First-principles data

1. MgZnS2 (P3m1), 2 + 2 superlattice: CHGNet 0.3.0 (machine-learned potential) modulus of rigidity (Hill average) 12.89 GPa, Hill-averaged Young's modulus 35.99 GPa, Poisson's ratio (Voigt–Reuss–Hill average) 0.396, longitudinal wave speed cL in a polycrystal 5.037 km/s, transverse sound velocity vt of the polycrystalline aggregate 2.091 km/s, θD^el 252.7 K
2. Cd₂SSe (P3m1, No. 156), 1/1 SL: PBEsol+D3(BJ) modulus of rigidity (Hill average) 14.91 GPa, Hill-averaged Young's modulus 41.41 GPa, Poisson's ratio (Voigt–Reuss–Hill average) 0.388, longitudinal wave speed cL in a polycrystal 3.864 km/s, transverse sound velocity vt of the polycrystalline aggregate 1.651 km/s, θD^el 188.8 K
3. IrRhTi (P2/m, No. 10), 1/1 SL: MACE-MPA-0 (machine-learned potential) modulus of rigidity (Hill average) 104.9 GPa, Hill-averaged Young's modulus 274.4 GPa, Poisson's ratio (Voigt–Reuss–Hill average) 0.307, longitudinal wave speed cL in a polycrystal 5.393 km/s, transverse sound velocity vt of the polycrystalline aggregate 2.844 km/s, θD^el 387.0 K
4. cubic CeO₂: r²SCAN modulus of rigidity (Hill average) 78.18 GPa, Hill-averaged Young's modulus 206.5 GPa, elastic stiffness constant C11 363.9 GPa, elastic stiffness constant C12 105.5 GPa, elastic stiffness constant C44 55.18 GPa, Poisson's ratio (Voigt–Reuss–Hill average) 0.321 [measured: shear modulus = 82.7 GPa (cubic fluorite, ceramic, ultrasonic shear sound speed and XRD density), Young's modulus = 200 GPa (ceramic, 297 K), C11 = 403 GPa (Brillouin scattering), C12 = 105 GPa (Brillouin scattering), C44 = 60 GPa (fluorite, single crystal, 298 K), Poisson's ratio = 0.311 (cubic)]
5. Al₅GeRu₆ (Cmmm, No. 65): MACE-MPA-0 (machine-learned potential) modulus of rigidity (Hill average) 124.2 GPa, Hill-averaged Young's modulus 309.3 GPa, max. Γ phonon freq. (computed cell) 327.9 cm-1, Poisson's ratio (Voigt–Reuss–Hill average) 0.245, longitudinal wave speed cL in a polycrystal 6.678 km/s, transverse sound velocity vt of the polycrystalline aggregate 3.882 km/s
6. Ca2ZrSiO6 (P4/mmm), 1 + 1 superlattice: rigid-ion Morse (force field) modulus of rigidity (Hill average) 108.5 GPa, Hill-averaged Young's modulus 274.9 GPa, Poisson's ratio (Voigt–Reuss–Hill average) 0.267, longitudinal wave speed cL in a polycrystal 9.143 km/s, transverse sound velocity vt of the polycrystalline aggregate 5.158 km/s, θD^el 745.6 K
7. AuIn2Sn2Sb (P2/m), 1 + 1 superlattice: PET-OMat-S (machine-learned potential) modulus of rigidity (Hill average) 7.52 GPa, Hill-averaged Young's modulus 21.30 GPa, Poisson's ratio (Voigt–Reuss–Hill average) 0.415, longitudinal wave speed cL in a polycrystal 2.628 km/s, transverse sound velocity vt of the polycrystalline aggregate 1.000 km/s, θD^el 110.0 K
8. Cs₂I₆Mo (P-3m1, No. 164): PET-OMat-S (machine-learned potential) modulus of rigidity (Hill average) 2.57 GPa, Hill-averaged Young's modulus 6.73 GPa, elastic stiffness constant C11 15.21 GPa, elastic stiffness constant C12 6.78 GPa, elastic stiffness constant C13 1.57 GPa, elastic stiffness constant C33 7.96 GPa